Ba4O7 in P4mm, no. 99 (element: Cu) was studied in the filling of voids (r²SCAN), where its copper uptake in atoms per formula unit equals 2.
A (0001)-oriented surface of CoTc3 in R-3m, no. 166 was studied in RPBE (remark: on the first side of (0001), next to Co and Tc), where its RPBE energy barrier for dissociative chemisorption of N2(g) equals 0.51 eV, its RPBE activation energy for N2* dissociation equals 1.01 eV, its RPBE transition-state energy for N2 dissociation equals 0.51 eV and its RPBE dissociative adsorption energy of N2 (adjacent fragments) equals -0.12 eV.
Within an estimate of Ce³⁺'s light (PBEsol ΔSCF and a learned potential's force constants), Ca2SiSe4 in Pnma is found to have an estimated Stokes shift of the Ce³⁺ emission of 0.41 eV and an estimated PL linewidth of each Ce(III) doublet component at T = 300 K of 245 meV.
A (10-10)-oriented surface of AlAg5 in P-62m, no. 189 was studied in DFT-r2SCAN, where its WF equals 4.09 eV.
Within DD-RSH-CAM with spin-orbit coupling, ZnCaCs2Cl6 in Fm-3m, no. 225 is found to have a computed E_gap of 7.65 eV.
Within DFT-r2SCAN, Ga3AsS3 in Pmn21 is found to have a shear elastic modulus of 27 GPa and a Young's modulus E of 66 GPa.
Within DFT-HSE06, La3ThW6O24 in P1 is found to have a computed fundamental gap including spin–orbit effects of 1.36 eV and a formation energy with respect to competing phases of 29 meV per atom.
A (010)-oriented surface of BiRhSb in P2_1/c, no. 14 was studied in DFT-r2SCAN, where its surface energy σ equals 0.90 J/m2.
A (100)-oriented surface of CoSiN2 in Pna2_1, no. 33 (slab: large) was studied in the study of adsorption in HSE06+D4 (starting from r²SCAN+rVV10's structures), where its ΔE_ads(CO) at the HSE06-D4 level equals -0.97 eV.
BiSbO2S in P2_1/m, no. 11 was studied in r²SCAN+D4, where its E_form equals -1.07 eV atom⁻¹.
Within r²SCAN+rVV10, Cs2In2Sb3 in C2/m is found to have a mass density of 4.92 g cm⁻³, a formation energy with respect to competing phases of 144 meV per atom and a cohesive energy of 2.56 eV atom⁻¹.
dilithium manganese silicate (Li2MnSiO4) in Pmn2_1, no. 31 was studied in r²SCAN+U, where its E_form equals -2.63 eV atom⁻¹.
Within r²SCAN+rVV10, FeLa2LiO6 in R-3, no. 148 is found to have a maximum local magnetic moment of 2.35 μB, a μ_0M_s of 0.00 T and an energy advantage of parallel spin alignment over the best alternative arrangement of -13 meV per magnetic atom.
SnGa4S7 in Pc, no. 7 was studied in DFT-r2SCAN, where its mass density equals 3.66 g cm⁻³, its formation energy with respect to competing phases equals -12 meV per atom and its cohesive energy equals 3.70 eV atom⁻¹. In experiments on it, the density is 3.757 g/cm³ (monoclinic, calculated from X-ray cell).
Within DFT-r2SCAN, BiBa3O5 in C2, no. 5 (temperature: 300, doping: 20) is found to have a complexity factor N_v*K* at an electron doping level of 10²⁰ cm⁻³ and T = 300 K of 0.9, an n-type PF_best/PF_worst at 300 K and the optimal doping for the best axis of 1000, a p-type N_v*K* at 300 K and a carrier density of 10²⁰ cm⁻³ of 1.8 and a p-type power factor anisotropy at 300 K (best-axis peak over worst-axis value at the same doping) of 961.0.
Within DFT-HSE06, Zn2CdMg2S5 in I-4m2, no. 119 is found to have a computed E_gap of 3.39 eV.